Computed values

Pt-Co-Al compound PtCo3Al4 [#123] by HSE06 hybrid DFT => average volume per atom 11.9 Å^3/atom
niobium vanadium carbide (NbVC) [#65] by HISS => theoretical energy band gap 0.00 eV
ordered Ba0.5Sr0.5Li2 [#71] by r²SCAN+rVV10 => theoretical energy band gap 0.00 eV
Nb3MoC2N2 [Pmm2] by DFT (PBEsol) => average volume per atom 10.7 Å^3/atom
In4BP5 [#160] by r²SCAN+SOC => electronic DOS in a window of about ±0.2 eV centered on the Fermi energy 0.028 states/eV per atom
Hf-Zr-Ir-Pt compound HfZr2Ir6Pt3 [#12] by r2SCAN meta-GGA => mean nearest-neighbour (NN) distance of zirconium for a coordination number of 12 2.807 Å, mean nearest-neighbour (NN) distance of hafnium for a coordination number of 12 2.802 Å
Sc-Pt-Zn compound ScPt2Zn [#139], -0.75% strain applied along the [100] axis by MACE-MPA-0 (machine-learned potential) => average volume per atom 16.0 Å^3/atom
GaB2N2P [#119], under an applied pressure of 9 GPa by M08-HX => theoretical energy band gap 4.41 eV
Ge3N4 [#159], +2.4% strain applied along the [11-20] axis by DFT (PBEsol) => lowest zone-center optical phonon frequency (negative if imaginary) 111.5 cm-1, ε_∞ (isotropic average) 5.255, directionally averaged long-wavelength refractive index 2.292; vs observed: unstrained Ge3N4 (Fd-3m): refractive index 2.4 (Brillouin scattering combined with laser ultrasonics)
strontium bismuth hydride (Sr2BiH2) [#139] by AM05 => electronic DOS in a window of about ±0.2 eV centered on the Fermi energy 0.159 states/eV per atom
Mg2SnSiN4 [#121], under an applied pressure of 4 GPa by DFT (PBEsol) => lowest zone-center optical phonon frequency (negative if imaginary) 199.7 cm-1, ε_∞ (isotropic average) 5.347, directionally averaged long-wavelength refractive index 2.312, Δn (n_e − n_o) -0.185
ordered Ga0.2Sc0.8N [#82] by HSE06 hybrid DFT => average volume per atom 13.8 Å^3/atom
indium bismuth antimonide (In4BiSb3) [#107], under an applied pressure of 2 GPa by DFT (PBEsol) (remark: without LO-TO splitting) => highest-frequency Γ mode without LO–TO splitting 144 cm-1
Ag3NbS2TeSe [#8], ε_biax = +2% in the (001) plane by SevenNet-0 (machine-learned potential) => elastic strain energy 2.553 meV per atom, mean in-plane stress (negative in compression) 0.659 GPa
Ti3SeS5 [#146], in the unit cell of Zr3SeS5 by r²SCAN+D3(BJ) => mean nearest-neighbor separation 2.488 Å, average Ti-site bond length (6 nearest neighbors) 2.506 Å
calcium bismuth sulfide (CaBi2S4) [#63] by PET-OMat-S (machine-learned potential) => isotropic shear modulus μ (Hill approximation) 22.09 GPa, Hill Young's modulus E_H 58.56 GPa, Poisson's ratio (Voigt–Reuss–Hill average) 0.325, longitudinal sound velocity v_l (polycrystalline) 3.969 km/s, transverse acoustic velocity v_T in polycrystalline form 2.019 km/s, elastic-constant Debye temperature T_D 228.4 K
Sn2GePb5 [#6], ε_biax = +3% in the (001) plane by HSE06 hybrid DFT => theoretical energy band gap 0.00 eV
BaB2HfO6 [R-3] by AK13 (remark: doubtful) => hole conductivity effective mass (directional harmonic mean) 5.651 m_0
SnGeSe3 [#148] by rVV10 => average volume per atom 26.8 Å^3/atom
wurtzite CdSe [#186], -1.5% strain applied along the [11-20] axis by r2SCAN meta-GGA => average volume per atom 28.8 Å^3/atom; vs observed: unstrained CdSe (P63mc): volume 28.05 Å³/atom (diffraction)
Na2SnGeCl6 [R3] by HSE06 hybrid DFT => lowest zone-center optical phonon frequency (negative if imaginary) 37.09 cm-1
TiNiAg [I4mm] by HSE12s => compression modulus 145 GPa
Rh-Au-Cu compound RhAuCu4 [#216] by HSE06 hybrid DFT => average volume per atom 13.0 Å^3/atom
Mg2Sc2MoWO8 [#12] by DFT (PBEsol) (remark: not the ground state) => isotropic shear modulus μ (Hill approximation) 55.78 GPa, Hill Young's modulus E_H 150.7 GPa, Poisson's ratio (Voigt–Reuss–Hill average) 0.351, longitudinal sound velocity v_l (polycrystalline) 6.527 km/s, transverse acoustic velocity v_T in polycrystalline form 3.127 km/s, elastic-constant Debye temperature T_D 465.7 K